DFT results

Task: estimate the PBE result for trigonal ordered Hg₀.₅Zn₀.₅Te in P3m1.
Answer: ρ_calc 6.533 g/cm^3, mean NN distance 2.737 Å, length of lattice vector a 4.525 Å, c 7.471 Å and Hg-site bond length averaged over the 4 nearest neighbours 2.845 Å

Q: What does MACE-MPA-0 (machine-learned potential) give for AlB2-type MgB2 in P6/mmm?
A: The volume is 9.5 Å³ per atom.
Experiment gives it a volume of 9.68 Å³/atom (diffraction).

Task: estimate the PBEsol result for a freestanding sheet of AuGaSeTe.
Answer: mean NN distance 2.517 Å, z_max − z_min of the atomic positions 4.966 Å, length of lattice vector a 3.889 Å and Au-site bond length averaged over the 4 nearest neighbours 2.598 Å

Q: What does PBEsol give for trigonal Mg₆S₅Se in P3m1?
A: The formation energy is -1.38 eV per atom.

Task: estimate the PBE result for cubic vanadium carbide VC in Fm-3m (fixed NbC cell).
Answer: mean NN distance 2.244 Å and V-site bond length averaged over the 6 nearest neighbours 2.244 Å

Q: What does LAK give for BaCaHf2O6 in P4/mmm (at 3 GPa)?
A: The volume is 14.0 Å³ per atom.

Task: estimate the PET-OMat-S (machine-learned potential) result for TiCrN2 in P3m1.
Answer: Hill shear modulus 139.3 GPa, Young's modulus (Voigt–Reuss–Hill average) 348.6 GPa, highest zone-center phonon frequency of the computed cell 570.8 cm-1, relative energy E_rel (reference: P-3m1 ordering) -1.996 meV per atom, Poisson's ratio (Voigt–Reuss–Hill average) 0.251 and speed of sound (longitudinal, polycrystalline) 8.508 km/s

Task: estimate the PBE result for MnFePt2 in Pmmm (+0.8% uniaxial strain along [010]).
Answer: theoretical E_gap 0.00 eV

Q: What does WC give for SrRu2GeO6 in P4/mmm (at 2 GPa) (remark: doubtful)?
A: The mean density of states in a window of roughly ±0.2 eV centred on EF is 0.495 states/eV per atom and the maximum spin magnetic moment on a single atom is 0.849 μ_B.

Q: What does PET-OMAD-S (machine-learned potential) give for WAlN in P4/nmm?
A: The volume is 12.1 Å³ per atom.

Task: estimate the MACE-MPA-0 (machine-learned potential) result for RhAl in P3m1.
Answer: volume 14.6 Å³ per atom

Task: estimate the PET-OMAD-S (machine-learned potential) result for monoclinic hafnium vanadium niobium nitride HfVNb₂N₄ in P2/m (+0.8% equibiaxial strain in (100)).
Answer: volume 10.3 Å³ per atom

Task: estimate the SevenNet-0 (machine-learned potential) result for hexagonal intermetallic Ir₂NiCu in P-6m2.
Answer: Hill shear modulus 62.14 GPa, Young's modulus (Voigt–Reuss–Hill average) 171.1 GPa, C11 374.2 GPa, C12 248.0 GPa, C13 149.9 GPa and C33 290.4 GPa

Q: What does PBEsol give for TiHf2TaO8 in P2 (remark: doubtful: the average over energy may be far from the value at the Fermi level itself, and can even change the other way)?
A: The mean density of states in a window of roughly ±0.4 eV centred on EF is 0.312 states/eV per atom and the electron spin polarization in an energy window around EF is 72.55 %.

Q: What does WC give for trigonal Hf₂ZrC₂N in P-3m1?
A: The mean density of states in a window of roughly ±0.2 eV centred on EF is 0.166 states/eV per atom.

Task: estimate the PBE result for cubic cesium rubidium gallium fluoride Cs₂RbGaF₆ in Fm-3m.
Answer: theoretical lowest direct bandgap 5.836 eV

Task: estimate the PBEsol result for rock-salt LiBr (applied [001]–[110] shear of +1.8%).
Answer: one-third of the trace of the high-frequency dielectric tensor 3.543, mean long-wavelength refractive index 1.882 and frequency of the lowest Γ-point optical mode (negative values denote imaginary frequencies) 226.7 cm-1
Measurements on unstrained LiBr (NaCl structure, Fm-3m) find an electronic permittivity of 3.16 (290 K). Measurements on unstrained LiBr (cubic, Fm-3m) find a refractive index of 1.784 (at 589 nm).

Q: What does GFN1-xTB (tight binding) give for monoclinic ordered Ge₀.₄Si₀.₆ in Cm (under 3 GPa pressure)?
A: The theoretical E_gap is 0.32 eV.

Task: estimate the r2SCAN+SOC result for rhombohedral HgGeSb₂ in R3m (+1.6% axial strain in the [0001] direction).
Answer: mean density of states in a window of roughly ±0.2 eV centred on EF 0.283 states/eV per atom

Task: estimate the PBEsol result for a freestanding sheet of vanadium sulfide VS₂ (+0.8% in-plane biaxial strain).
Answer: mean NN distance 2.336 Å, z_max − z_min of the atomic positions 2.931 Å, shortest V–X distance (X in the first shell) 2.336 Å and longest center-to-vertex distance in the V coordination polyhedron 2.336 Å

Task: estimate the PBEsol+SOC result for tetragonal WGeSi in I4mm (under 6 GPa pressure).
Answer: mean density of states in a window of roughly ±0.2 eV centred on EF 0.138 states/eV per atom

Q: What does LAK give for rhombohedral intermetallic CoFe in R-3m?
A: The net magnetic moment μ is 2.28 μB per atom.
As measured, CoFe (phase not stated) has a saturation moment per atom of 2.4 μB (293 K).

Task: estimate the HSE06@PBE result for a sheet of Bi4SeTe5 (+1.2% uniaxial strain in its plane, at right angles to a shortest lattice vector).
Answer: conduction band minimum below the vacuum level 4.36 eV

Q: What does PBE give for orthorhombic sodium manganese chloride Na₂MnCl₄ in Pbam (-1.5% axial strain in the [001] direction)?
A: The length of lattice vector a is 6.976 Å, the lattice parameter b is 12.14 Å, the c is 3.814 Å, the ρ_calc is 2.495 g/cm^3, the mean NN distance is 2.619 Å and the shortest Mn–X distance (X in the first shell) is 2.509 Å.
Experimentally, Na2MnCl4 (Pbam) has a = 6.93, b = 11.86, c = 3.86 Å (diffraction, on the paper's own axes). Experimentally, unstrained Na2MnCl4 (Sr2PbO4 type, Pbam) has a density of 2.54 g/cm³ (single crystal, X-ray density).

Task: estimate the MACE-MPA-0 (machine-learned potential) result for tetragonal calcium magnesium zirconium phosphide CaMgZr₂P₄ in P4/mmm (remark: without LO-TO splitting).
Answer: ω_max(Γ) 369 cm-1

Task: estimate the PET-OMat-S (machine-learned potential) result for WCrO6 in P4mm (remark: doubtful: it relaxed to a cell whose proportions differ from the given one's by over 8%).
Answer: frequency of the lowest Γ-point optical mode (negative values denote imaginary frequencies) -170.0 cm-1

Task: estimate the LDA result for Ge3Si in R3m (remark: doubtful: it includes the strain energy of another functional's geometry).
Answer: formation energy 0.02 eV per atom

Q: What does PBE give for CdZnPt2F12 in P-1 (-3% biaxial strain in the (001) plane) (remark: doubtful)?
A: The reciprocal of the direction-averaged inverse hole effective mass is 3.322 m_0.

Task: estimate the r2SCAN result for orthorhombic intermetallic CrFePtNi in Pmm2 (+0.75% equibiaxial strain in (100)).
Answer: volume 13.0 Å³ per atom

Q: What does PBEsol give for TaTi3Si3Ge in Pm (+2.4% shear strain between [100] and [010])?
A: The mean density of states in a window of roughly ±0.2 eV centred on EF is 0.597 states/eV per atom, the strain-induced change in total energy is 1.838 meV per atom and the shear stress component is 1.648 GPa.

Task: estimate the PBEsol result for monoclinic Sc₃SbSe₃Te₃ in Cm (remark: doubtful).
Answer: reciprocal of the direction-averaged inverse hole effective mass 0.353 m_0

Task: estimate the PET-OMat-S (machine-learned potential) result for TiNb2TaC4 in P2/m (+1.2% biaxial strain in the (100) plane).
Answer: strain-induced change in total energy 4.942 meV per atom and average in-plane normal stress (+ tensile, − compressive) 5.979 GPa